Crystal, Symmetry, System, Method, Volume [A^3/atom], experiment
LiVMoO6, Ama2, -, DFT (PBE), 37.0, -
LaN, Cmcm, -, DFT (PBE), 20.7, LaN (Fm-3m): volume 18.62 Å³/atom (diffraction)
K2CoFeO4, I-4, -, r2SCAN meta-GGA, 15.0, -
ScPtGa, Pnma, -, r2SCAN meta-GGA, 17.3, -
YB3C, Cmmm, -, r2SCAN meta-GGA, 11.3, -
LiLuO2, R-3m, -, PBE0, 11.6, -
ZrV3S8, P-3m1, -, DFT-LDA, 16.5, -
SnReF8, P4/mmm, -, r2SCAN meta-GGA, 12.7, -
Na4HgCd2Zn, P-4m2, spin-restricted, r2SCAN meta-GGA, 22.7, -
Cs2OsO4Cl2, P-4m2, -, r²SCAN+rVV10, 28.4, -
K2Li4O3, P4/nmm, -, r2SCAN meta-GGA, 11.4, -
Mg2Zr5O12, P1, spin-restricted, DFT (PBE), 11.9, -